Simulation summary

Compound	Symmetry	System	Functional	Result	experiment
rhombohedral CdZnSn2O6	R3, rhombohedral	-	PBEsol	calculated energy gap 1.19 eV	-
monoclinic Ge3Si5	Pm, monoclinic	[100] axis strained uniaxially by -2.4%	HSEsol	calculated direct gap Eg,dir 0.444 eV	-
trigonal WMoSe4	P-3m1, trigonal	pressure: 1.5 GPa	GFN1-xTB (tight binding)	hole effective mass mh* harmonically averaged over directions 0.698 m0	-
rhombohedral SrAl2HfO6	R32, rhombohedral	keeping the BaAl2HfO6 lattice	revPBE	calculated direct gap Eg,dir 3.569 eV	-
FeOCl-type titanium nitride bromide	-	-	HSE06	calculated energy gap 1.60 eV	-
orthorhombic Ta3NbO10	Pmm2, orthorhombic	under biaxial strain of +2% in the (100) plane	PBE0@PBE	calculated energy gap 4.30 eV	-
rock-salt silver monochloride	Fm-3m, cubic	-	PBE	direction-averaged optical dielectric constant 5.277; static refractive index n(0) averaged over directions 2.297; birefringence Δn (ne − no) 0.000	electronic permittivity 3.97, refractive index 2.0638 (at 600 nm, 297.05 K)
orthorhombic ZrMoGeSi3	Amm2, orthorhombic	-	PBEsol	longest Mo bond length in the first coordination shell 2.743 Å	-
2H β-gallium monoselenide	-	initial structure: P63/mmc	r²SCAN+D3(BJ)	volume 24.6 A^3/atom	volume 24.24 Å³/atom (diffraction)
orthorhombic Ga3AsSb2	Imm2, orthorhombic	[100] axis strained uniaxially by -2.4%	PET-OMAD-S (machine-learned potential)	total energy per atom referenced to zero strain 3.795 meV atom⁻¹; uniaxial tensile stress (negative in compression) -1.965 GPa	-
rhombohedral In4NAs3	R3m, rhombohedral	+2.4% biaxial strain parallel to (10-10), zero out-of-plane strain	LDA	DOS within ~0.2 eV of EF 0.118 states/eV per atom; ⟨σ∥⟩ (tension positive) 3.427 GPa	-
trigonal In2AsSb	P3m1, trigonal	-	PBE	volume 32.7 A^3/atom	-
orthorhombic HgGa2As2	Cmmm, orthorhombic	-	r2SCAN	ρ 7.817 g/cc; ⟨dNN⟩ 2.671 Å; lattice parameter a 3.828 Å; b-axis length 19.67 Å; c-axis length 2.764 Å; avg. NN distance at the Hg site (6 neighbors) 2.833 Å	-
Ni3In2Sb2	C2/m	+1.5% biaxial strain in the (001) plane	r2SCAN	volume 18.3 A^3/atom	-
orthorhombic Sr2MnF6	Cmce, orthorhombic	-	PBE+U	volume 14.6 A^3/atom	-
Fe2IrPd	P4/mmm	+1.6% biaxial strain in the (001) plane, other dimensions held	RPBE	maximum local spin moment 2.936 μ_B	-